{"formula": "As1 Cl1 Hg3 S4", "sg": "P6₃mc, no. 186", "xc": "r2SCAN+rVV10", "ΔEf [eV atom⁻¹]": -0.34}
{"formula": "Au1 N2 Pt1 Ti6", "sg": "Fm3̄m, no. 225", "xc": "r²SCAN", "volume [Å3/atom]": 13.7}
{"formula": "Fe1 Ir3", "sg": "Pmm2, no. 25", "xc": "r²SCAN", "ΔEf [eV atom⁻¹]": -0.08}
{"formula": "Ca2Sn", "sg": "Pnma", "xc": "r²SCAN", "net magnetic moment μ [μ_B/atom]": 0.00}
{"formula": "NiAs-type VP", "sg": "P6₃/mmc, no. 194", "case": "double counting: fixed, kelvin: 600", "xc": "PBEsol+DMFT at 600 K with a fixed double counting", "smaller of the magnetic-ion shares of the valence and conduction band edge states in DMFT, taken as 0 when no gap exists or a wide band sets it [%]": 0.0}
{"formula": "Fe1 Ge1 Rh1 Sc1", "sg": "F4̄3m, no. 216", "xc": "r²SCAN", "density ρ [g/cm³]": 7.90, "energy relative to the most stable decomposition products [meV/atom]": 293, "cohesive energy per atom [eV atom⁻¹]": 5.00, "total DOS at the Fermi energy [per eV per atom]": 0.36}
{"formula": "K4 O14 V5", "sg": "C2, no. 5", "xc": "the learned potential PET-OMATPES, at its own relaxed structure and not DFT's", "MLIP-relaxed volume [Å3/atom]": 16.96, "formation energy from a machine learning potential at its own optimized geometries [eV atom⁻¹]": -2.457, "MLIP energy above competing phases (MLIP-relaxed structures) [meV/atom]": 62}
{"formula": "F3 Mn1 O3 W1", "sg": "P1, no. 1", "xc": "r2SCAN+U", "maximum magnetic moment on an individual atom [Bohr magnetons]": 3.29, "saturation magnetisation μ_0M_s [T]": 0.00, "energy advantage of parallel spin alignment over the best alternative arrangement [meV per magnetic atom]": -3}
{"formula": "Ag12 S2 Te5", "sg": "P6/mmm, no. 191", "xc": "PBE", "density ρ [g/cm³]": 7.53, "energy relative to the most stable decomposition products [meV/atom]": 50, "cohesive energy per atom [eV atom⁻¹]": 2.56, "total DOS at the Fermi energy [per eV per atom]": 0.24}
{"formula": "C1 Cl1 Gd1", "sg": "C2/m, no. 12", "xc": "r2SCAN+rVV10", "ΔEf [eV atom⁻¹]": -1.50}
{"formula": "Ba1 Cu2 Se4 Zr1", "sg": "P2/c, no. 13", "xc": "r²SCAN", "volume [Å3/atom]": 28.1}
{"formula": "H1 N2 P1", "sg": "P1, no. 1", "xc": "HSE06", "calculated energy gap [eV]": 5.64}
{"formula": "Bi2 K2 Pd1", "sg": "Cmcm, no. 63", "xc": "r2SCAN+rVV10", "ΔEf [eV atom⁻¹]": -0.35}
{"formula": "Ag1 Nb1 O3", "sg": "Cmcm, no. 63", "xc": "r²SCAN", "net magnetic moment μ [μ_B/atom]": 0.00}
{"formula": "Bi1 Cl1 O2 Pb1", "sg": "Cmcm, no. 63", "xc": "r²SCAN", "net magnetic moment μ [μ_B/atom]": 0.00}
{"formula": "Bi2 Te3", "sg": "Pnma, no. 62", "xc": "PBE", "ΔEf [eV atom⁻¹]": -0.19, "measured": "Bi2 Te3 (R-3m): formation enthalpy = -79.21 kJ/mol, or -0.1642 eV/atom (powder, 298 K, EMF of concentration cells)"}